Computed values

cubic WO₃ / LDA / V/N 13.5 A^3/atom [measured: WO3 (P21/c): volume 13.22 Å³/atom (diffraction)]
B₃InP₂As₂ in P1, #1 / PET-MAD-S 1.6 (machine-learned potential) / V/N 15.5 A^3/atom
MgS₂ in R3̄m, #166 / PBE / V/N 21.0 A^3/atom
HfZrO₄ in I4₁/a, #88 / MACE-MPA-0 (machine-learned potential) / V/N 11.5 A^3/atom
SnGeHfSiO8 in Imm2 / r2SCAN / V/N 10.4 A^3/atom
Fe2RhCo in Cmcm / MACE-MPA-0 (machine-learned potential) / V/N 12.7 A^3/atom
CSi11 in Pmm2 / AM05 / V/N 18.3 A^3/atom
rock-salt SnTe in Fm-3m / SevenNet-l3i5 (machine-learned potential) / V/N 33.0 A^3/atom [measured: volume 31.55 Å³/atom (diffraction)]
Ga₃AsP₂ in Cc, #9 / PBE / V/N 21.7 A^3/atom
MoRu in P6̄m2, #187 / SevenNet-l3i5 (machine-learned potential) / V/N 14.9 A^3/atom
orthorhombic tridymite (SiO₂) in C222₁, #20 / MACE-MPA-0 (machine-learned potential) / V/N 15.8 A^3/atom [measured: volume 15.08 Å³/atom (diffraction)]
orthorhombic ZnSiN2 in Pna21 / PBE / V/N 10.6 A^3/atom
InGaAl₂O₆ in R3, #146 / MACE-MPA-0 (machine-learned potential) / V/N 10.0 A^3/atom
GaAlNP in P3m1, #156 / MACE-MPA-0 (machine-learned potential) / V/N 15.8 A^3/atom
SrCa₃Mg₈ in P3m1, #156 / PBEsol / V/N 28.3 A^3/atom